Q: What does HSE06@PBE give for InGaAl2O6 [R3] (+2% uniaxial strain along [0001])?
A: The calculated band gap is 4.93 eV.

Measurements on unstrained HgO (Imm2) find a volume of 16.13 Å³/atom (diffraction).
Task: estimate the r2SCAN+D3(BJ)-ATM result for HgO [P3221] (+1.5% uniaxial strain along [1-100]).
Answer: volume 16.5 Å³ per atom

Task: estimate the PW91 result for ordered Sr0.5Ba0.5ZrO3 [P4/mmm, no. 123] (remark: doubtful: it includes the strain energy of another functional's geometry).
Answer: formation energy -3.39 eV per atom

Task: estimate the PET-OMat-S (machine-learned potential) result for TiGeSi [F222] (+3% uniaxial strain along [001]).
Answer: energy relative to the unstrained cell 11.25 meV/atom and uniaxial stress, positive in tension 7.530 GPa

Q: What does PBE+D3 give for Ca3BaO (calcium barium oxide) [Pm-3m, no. 221]?
A: The volume is 29.9 Å³ per atom.

Task: estimate the PBE0@PBE result for AgH4YO4 [P2/m, no. 10] (in the unit cell of AgH4BiO4).
Answer: calculated band gap 4.02 eV

Q: What does MACE-MPA-0 (machine-learned potential) give for Sr2LaRuO6 [R-3] (+1.5% biaxial strain in the (11-20) plane)?
A: The volume is 15.4 Å³ per atom.

Q: What does PBE give for Sn2HfS5Se [P3m1, no. 156]?
A: The mean electron effective mass is 0.49 electron masses.

Q: What does PET-OMAD-S (machine-learned potential) give for ordered AlP0.6As0.4 [R3m, no. 160]?
A: The formation energy is -0.51 eV per atom.

Q: What does PBEsol give for AgAlO2 (silver aluminate) [P3m1, no. 156]?
A: The formation energy is -1.60 eV per atom.

Task: estimate the r²SCAN result for MnCoB2 (manganese cobalt boride) [I-4m2, no. 119].
Answer: density of states within about 0.2 eV of the Fermi level 0.474 states/eV per atom, spin polarisation near the Fermi level 6.17 % and largest spin moment on one atom 2.073 μB

When unstrained In0.5Ga0.5Sb (alloy, F-43m) is measured, the band gap is 0.34 eV.
Q: What does HSE06+SOC give for CuPt-ordered In0.5Ga0.5Sb [R3m, no. 160] (under uniaxial strain of -2% in the [11-20] direction) (remark: doubtful: the gap is so narrow that the bands may be crossed or inverted)?
A: The calculated smallest direct gap is 0.125 eV.

In experiments on Ag2Te (P21/c), the band gap is 0.05 eV.
Q: What does r²SCAN give for Ag2Te (silver telluride) [I4/mmm, no. 139]?
A: The calculated band gap is 0.00 eV.

Task: estimate the r²SCAN result for ordered Hf0.25Zr0.25Ti0.5O2 [P2, no. 3].
Answer: shortest distance from Zr to its first shell of neighbours 2.039 Å and longest distance from Zr to its first shell of neighbours 2.164 Å

Task: estimate the SevenNet-0 (machine-learned potential) result for ordered In0.5GaAl0.5O3 [R3, no. 146].
Answer: volume 10.5 Å³ per atom

Task: estimate the PBE+D3(BJ) result for ZrTiSn2Te8 [P2/m] (-0.8% biaxial strain in the (100) plane).
Answer: calculated band gap 0.00 eV

Q: What does PBE give for GeSi4C [Cm]?
A: The calculated band gap is 0.00 eV.

Q: What does PET-OMat-S (machine-learned potential) give for NaTl-type CdLi?
A: The lowest optical phonon at the zone centre (negative if imaginary) is 110.6 cm⁻¹.

Task: estimate the PET-OMat-S (machine-learned potential) result for CdZn2O3 [P3m1].
Answer: volume 13.8 Å³ per atom

Q: What does PBEsol give for ordered Sn0.5Ge0.25Si0.25 [R3m, no. 160] (at 1.5 GPa)?
A: The volume is 27.0 Å³ per atom.

Q: What does PBEsol give for CrB-type manganese monoboride?
A: The density of states at the Fermi level is 0.493 states/eV per atom, the mean Fermi velocity is 3.140 10⁵ m/s, the spin polarisation near the Fermi level is 4.95 % and the largest spin moment on one atom is 1.809 μB.

In experiments on BN (hexagonal (layered), P63/mmc), the smallest direct gap is 6.42 eV (film, 300 K, photocurrent excitation spectroscopy).
Q: What does GW (G0W0 from LDA) give for hexagonal boron nitride (-1% (0001) biaxial strain)?
A: The calculated smallest direct gap is 5.057 eV.

Task: estimate the PBEsol result for LiNO3 (lithium nitrate) [R-3c, no. 167] (+2.25% axial strain along [11-20] at fixed cross-section).
Answer: calculated band gap 3.03 eV

Q: What does PBE give for Pd5B [I4/mmm]?
A: The lattice constant a is 3.113 Å, the lattice constant c is 17.69 Å, the density is 10.52 g/cm³, the mean distance to the nearest neighbour is 2.266 Å, the shortest distance from B to its first shell of neighbours is 1.976 Å and the longest distance from B to its first shell of neighbours is 2.201 Å.